{"formula": "CsHgNpS3", "sg": "Cmcm", "xc": "HSE06", "theoretical Eg (direct) [eV]": 1.47}
{"formula": "DyP5", "sg": "P2_1/m, No. 11", "xc": "HSE06", "remark": "4f levels left out", "theoretical Eg (direct) [eV]": 1.36}
{"formula": "GeLa2NiO6", "sg": "P2_1/c, No. 14", "xc": "HSE06", "theoretical Eg (direct) [eV]": 4.76}
{"formula": "Fr5O6Re", "sg": "C2/m, No. 12", "xc": "HSE06", "theoretical Eg (direct) [eV]": 3.13, "theoretical band gap including spin-orbit coupling [eV]": 3.09, "theoretical smallest direct gap including spin–orbit coupling (SOC) [eV]": 3.12}
{"formula": "Li3AsO4·8H2O", "sg": "P1, No. 1", "xc": "HSE06", "theoretical Eg (direct) [eV]": 6.52, "theoretical band gap including spin-orbit coupling [eV]": 6.47}
{"formula": "O6VWZn2", "sg": "P2_1/c, No. 14", "xc": "HSE06", "theoretical Eg (direct) [eV]": 1.38}
{"formula": "Ba2LaO6Ta", "sg": "Fm-3m, No. 225", "xc": "HSE06", "theoretical Eg (direct) [eV]": 4.97, "theoretical band gap including spin-orbit coupling [eV]": 4.91, "theoretical smallest direct gap including spin–orbit coupling (SOC) [eV]": 4.91}
{"formula": "EuNiB3O7", "sg": "Cmme", "xc": "HSE06", "theoretical Eg (direct) [eV]": 0.94}
{"formula": "Br8In2Ta", "sg": "P-1, No. 2", "xc": "HSE06", "theoretical Eg (direct) [eV]": 1.20}
{"formula": "DyK3S6Sm2", "sg": "C2/m, No. 12", "xc": "HSE06", "remark": "4f levels left out", "theoretical Eg (direct) [eV]": 3.55}
{"formula": "Cd3STe2", "sg": "P3m1, No. 156", "xc": "HSE06", "theoretical Eg (direct) [eV]": 0.99, "theoretical band gap including spin-orbit coupling [eV]": 0.69, "theoretical smallest direct gap including spin–orbit coupling (SOC) [eV]": 0.69}
{"formula": "ErYO2(CN2)", "sg": "P3m1", "xc": "HSE06", "remark": "4f levels left out", "theoretical Eg (direct) [eV]": 5.22}
{"formula": "NiO4TiZn", "sg": "Imma, No. 74", "xc": "HSE06", "theoretical Eg (direct) [eV]": 2.98}
{"formula": "AsNaZn", "sg": "P4/nmm, No. 129", "xc": "HSE06", "theoretical Eg (direct) [eV]": 1.22, "theoretical band gap including spin-orbit coupling [eV]": 1.13}
{"formula": "Cu4O3", "sg": "I41/amd", "xc": "HSE06", "theoretical Eg (direct) [eV]": 2.50, "experiment": "Cu4O3 (paramelaconite, I41/amd): smallest direct gap 1.37 eV (film, 300 K, UV-Vis-NIR transmission and reflectance)"}
{"formula": "Pb2PuI6", "sg": "C2/m", "xc": "HSE06", "theoretical Eg (direct) [eV]": 0.90}
{"formula": "K3LaBi2S6", "sg": "C2/m", "xc": "HSE06", "theoretical Eg (direct) [eV]": 3.02, "theoretical band gap including spin-orbit coupling [eV]": 2.37, "theoretical smallest direct gap including spin–orbit coupling (SOC) [eV]": 2.37}
{"formula": "BiCl6Na3", "sg": "R-3, No. 148", "xc": "HSE06", "theoretical Eg (direct) [eV]": 5.17, "theoretical band gap including spin-orbit coupling [eV]": 3.83, "theoretical smallest direct gap including spin–orbit coupling (SOC) [eV]": 4.02}
{"formula": "GaGeNa", "sg": "P6_3/mmc, No. 194", "xc": "HSE06", "theoretical Eg (direct) [eV]": 0.99, "theoretical band gap including spin-orbit coupling [eV]": 0.62}
{"formula": "Br8V3", "sg": "R-3m, No. 166", "xc": "HSE06", "theoretical Eg (direct) [eV]": 0.85}
{"formula": "YAgTeSe", "sg": "P21", "xc": "HSE06", "theoretical Eg (direct) [eV]": 1.44, "theoretical band gap including spin-orbit coupling [eV]": 1.37, "theoretical smallest direct gap including spin–orbit coupling (SOC) [eV]": 1.37}
{"formula": "I8Na2Pb3", "sg": "C2/m, No. 12", "xc": "r2SCAN+rVV10", "theoretical Eg (direct) [eV]": 3.05, "theoretical band gap including spin-orbit coupling [eV]": 2.26}
{"formula": "PdPtSn2Ti2", "sg": "Pm, No. 6", "xc": "r²SCAN", "theoretical Eg (direct) [eV]": 0.76, "theoretical band gap including spin-orbit coupling [eV]": 0.65}
{"formula": "AsInSi", "sg": "Imm2, No. 44", "xc": "HSE06", "theoretical Eg (direct) [eV]": 1.24, "theoretical band gap including spin-orbit coupling [eV]": 1.13}
{"formula": "Cs2MgVF6", "sg": "Fm-3m", "xc": "HSE06", "theoretical Eg (direct) [eV]": 4.91}
{"formula": "CaCsO9P3", "sg": "Pnma, No. 62", "xc": "r²SCAN", "theoretical Eg (direct) [eV]": 6.23}
{"formula": "O10Sc2Si3Sr", "sg": "P2_1/m, No. 11", "xc": "HSE06", "theoretical Eg (direct) [eV]": 6.83, "theoretical band gap including spin-orbit coupling [eV]": 6.79}
{"formula": "BrCl2ITi2", "sg": "Pmn2_1, No. 31", "xc": "HSE06", "theoretical Eg (direct) [eV]": 2.70, "theoretical band gap including spin-orbit coupling [eV]": 2.58}
{"formula": "F2RbTl", "sg": "Pmc2_1, No. 26", "xc": "HSE06", "theoretical Eg (direct) [eV]": 3.96, "theoretical band gap including spin-orbit coupling [eV]": 3.78, "theoretical smallest direct gap including spin–orbit coupling (SOC) [eV]": 3.78}
{"formula": "As2Mg", "sg": "I4_122, No. 98", "xc": "GW (G0W0 from r2SCAN)", "theoretical Eg (direct) [eV]": 1.72, "quasiparticle renormalization factor Z at the VBM": 0.76, "Z factor at the conduction band edge": 0.79, "theoretical band gap including spin-orbit coupling [eV]": 1.70, "theoretical smallest direct gap including spin–orbit coupling (SOC) [eV]": 1.70}
{"formula": "Sr2CaSnTe4", "sg": "P2/m", "xc": "HSE06", "theoretical Eg (direct) [eV]": 2.32, "theoretical band gap including spin-orbit coupling [eV]": 2.19, "theoretical smallest direct gap including spin–orbit coupling (SOC) [eV]": 2.20}
{"formula": "C8H16Cl3N4S2Sb", "sg": "P-1", "xc": "HSE06", "theoretical Eg (direct) [eV]": 3.91, "theoretical band gap including spin-orbit coupling [eV]": 3.72, "theoretical smallest direct gap including spin–orbit coupling (SOC) [eV]": 3.80}